Computed values

rocksalt indium nitride by LDA -> polycrystalline P-wave velocity 6.244 km/s, transverse sound velocity v$_{t}$ of the polycrystalline aggregate 3.570 km/s, Debye temperature from elastic constants 510.3 K; vs experiment: InN (wurtzite, P63mc): Debye temperature 660 K (calorimetric, calorimetry)
As2 In6 P1 Sb3 [Cm, #8], (100) in-plane biaxial strain of -0.5% by r²SCAN -> cell volume per atom 26 Å^3/atom
intermetallic Fe$_{5}$Co$_{3}$PtNi [Amm2, #38], (001) in-plane biaxial strain of -1% by GGA-PBEsol -> maximum first-shell bond length around iron 2.628 Å, out-of-plane strain normal to (001) 1.546 %
BaCaTi$_{2}$O$_{6}$ (barium calcium titanium oxide) [Amm2, #38], under biaxial strain of -1.5% in the (001) plane, other dimensions fixed by GGA-PBE -> effective mass of electrons 0.73 m_e
high quartz (silica) by GGA-PBE -> cell volume per atom 14 Å^3/atom; vs experiment: volume 13.23 Å³/atom (diffraction)
La$_{2}$Y$_{2}$Sc$_{2}$O$_{9}$ (lanthanum yttrium scandium oxide) [P3m1, #156], lattice fixed to that of La$_{2}$Y$_{2}$Lu$_{2}$O$_{9}$ by HSEsol -> computed lowest direct band-gap energy E$_{dir}$ 4.464 eV
InGaAlAs$_{3}$ (indium gallium aluminum arsenide) [P3m1, #156] by SevenNet-0 (machine-learned potential) -> frequency of the lowest Γ-point optical mode (negative values denote imaginary frequencies) 42.58 cm⁻¹
Ge3 Ir2 Pt2 Si1 [Pm, #6] by r²SCAN -> N(E) within ~0.2 eV of E$_{F}$ 0.138 states/eV per atom
Al1 In1 P1 Sb1 [P3m1, #156], lattice fixed to that of GaAlPSb by LDA (remark: without LO-TO splitting) -> highest optical phonon frequency at Γ 408 cm⁻¹
iron palladium [P6$_{3}$/mmc, #194] by GGA-PBEsol -> N(E) within ~0.2 eV of E$_{F}$ 0.844 states/eV per atom, average Fermi velocity 3.507 10⁵ m/s, spin polarisation of the electronic states near the Fermi level -64.75 %, largest local spin magnetic moment μ$_{spin}$ 2.893 μB; vs experiment: FePd (P4/mmm): ordered moment 2.9 μB (for Fe, neutron diffraction)
TiO2 [P6222], -1.5% biaxial strain in the (11-20) plane by SevenNet-0 (machine-learned potential) -> ΔE vs. the undeformed cell 1.981 meV per atom, direction-averaged in-plane stress σ$_{ip}$ (positive for tension) -1.061 GPa
PbFCl-type BaFI by PBE+D3(BJ) -> cell volume per atom 29 Å^3/atom; vs experiment: volume 28.74 Å³/atom (diffraction)
indium monotelluride [Fm-3m, #225] by SevenNet-0 (machine-learned potential) (remark: without LO-TO splitting) -> highest optical phonon frequency at Γ 51 cm⁻¹
In3Ga3NSb5 [Cm] by GGA-PBE -> N(E) within ~0.4 eV of E$_{F}$ 0.140 states/eV per atom
Pb2HfTiO6 [I4mm], +1% biaxial strain in the (100) plane by r²SCAN -> hole eff. mass (directional harmonic avg.) 0.542 m_e, ΔE vs. the undeformed cell 1.699 meV per atom, direction-averaged in-plane stress σ$_{ip}$ (positive for tension) 2.314 GPa
Al3 As6 Ga4 P1 [R3m, #160], under 1.5 GPa by GGA-PBEsol -> volume change -1.957 %
ordered Hf$_{0.75}$Zr$_{0.25}$O$_{2}$ [Cmmm, #65] by optB88-vdW (remark: doubtful) -> hole eff. mass (directional harmonic avg.) 0.735 m_e
In$_{2}$GaAlO$_{6}$ (indium gallium aluminum oxide) [Cm, #8], (001) in-plane biaxial strain of +2% by SevenNet-0 (machine-learned potential) -> cell volume per atom 13 Å^3/atom
La1 O2 Se2 Ta1 [R-3m, #166] by SevenNet-l3i5 (machine-learned potential) (remark: without LO-TO splitting) -> highest optical phonon frequency at Γ 620 cm⁻¹
2H-CuAlO2 [P63/mmc], +2.4% biaxial strain in the (0001) plane, other dimensions held by GGA-PBEsol -> low-frequency dielectric constant 10; vs experiment: unstrained CuAlO2 (R-3m): static permittivity 5.5 (single crystal, along c, polarized infrared reflectance)
ordered NbAs$_{0.25}$P$_{0.75}$ [Fdd2, #43] by PET-OMAD-S (machine-learned potential) -> B$_{0}$ 172 GPa
WNbTe4, sheet, +1% biaxial strain in its plane by LDA -> N(E) within ~0.2 eV of E$_{F}$ 0.446 states/eV per atom
Au1 In1 S1 Te1 [R3m, #160], under 4.5 GPa by PET-MAD-S 1.6 (machine-learned potential) -> cell volume per atom 26 Å^3/atom
1T-NbSe2 [P-3m1], -1% biaxial strain in the (0001) plane by PBE+D3(BJ) -> frequency of the lowest Γ-point optical mode (negative values denote imaginary frequencies) 150.7 cm⁻¹
TiPt2NiSi4 [Pm], -1% biaxial strain in the (010) plane by GGA-PBEsol -> N(E) within ~0.2 eV of E$_{F}$ 0.564 states/eV per atom, ΔE vs. the undeformed cell 1.697 meV per atom, direction-averaged in-plane stress σ$_{ip}$ (positive for tension) -1.866 GPa
CaPd$_{2}$As$_{2}$ (calcium palladium arsenide) [I4/mmm, #139], (001) in-plane biaxial strain of -3% by r²SCAN (remark: doubtful) -> ΔE vs. the undeformed cell 13.79 meV per atom
In$_{2}$GaP$_{3}$ (indium gallium phosphide) [P3m1, #156] by GGA-PBEsol -> unit-cell edge length a 4.053 Å, unit cell dimension c 9.958 Å, crystallographic density D$_{x}$ 4.599 g cm⁻³, average nearest-neighbour interatomic distance 2.447 Å
C1 O8 Si2 Sn1 [C2, #5], under biaxial strain of +3% in the (010) plane, other dimensions fixed by GGA-PBE (remark: doubtful) -> hole eff. mass (directional harmonic avg.) 3.889 m_e
C1 P1 V8 [P4/mmm, #123], under 6 GPa by GGA-PBEsol -> N(E) within ~0.2 eV of E$_{F}$ 1.247 states/eV per atom
ordered HgS$_{0.5}$Se$_{0.5}$ [P-4m2, #115] by Stillinger-Weber (force field) -> Voigt–Reuss–Hill shear modulus 21.27 GPa, Young's modulus E in the Hill approximation 56.99 GPa, c$_{11}$ 90.50 GPa, c$_{12}$ 38.99 GPa, c$_{13}$ 48.67 GPa, c$_{33}$ 80.33 GPa
3R-MoS2 [R3m], +0.75% shear strain between [0001] and [11-20] by GFN1-xTB (tight binding) (remark: doubtful: it relaxed to a cell whose proportions differ from the given one's by over 8%) -> computed bandgap energy 1.0 eV
ordered Ga$_{1.5}$Al$_{0.5}$O$_{3}$ [R3, #146], +1.2% axial strain in the [11-20] direction by GGA-PBEsol -> ⟨ε$_{⊥}$⟩ -0.343 %